Computed values

Q: What does r2SCAN meta-GGA give for TaNb$_6$Au (#200)?
A: The ρ$_{calc}$ is 10.74 g cm⁻³, the mean NN distance is 2.681 Å, the lattice parameter a is 5.249 Å and the ⟨d$_{NN}$⟩ (Au site, 12-fold coordination) is 2.941 Å.

Q: What does vdW-DF3-opt1 give for WRu2Zn (P4/mmm)?
A: The electronic density of states near the Fermi level (within about 0.2 eV) is 0.548 states/eV per atom and the mean Fermi speed is 3.781 10⁵ m/s.

Q: What does DFT (PBEsol) give for BaCaCdS3 (Cmcm)?
A: The ε$_s$ is 14.2.

Q: What does HISS give for ilmenite-type LiNbO$_3$ (+3% shear strain between [1-100] and [11-20]) (remark: without LO-TO splitting)?
A: The top zone-centre optical mode is 834 1/cm.
Experimentally, unstrained LiNbO3 (R-3) has a highest zone-centre phonon of 738 cm⁻¹ (powder, Raman scattering).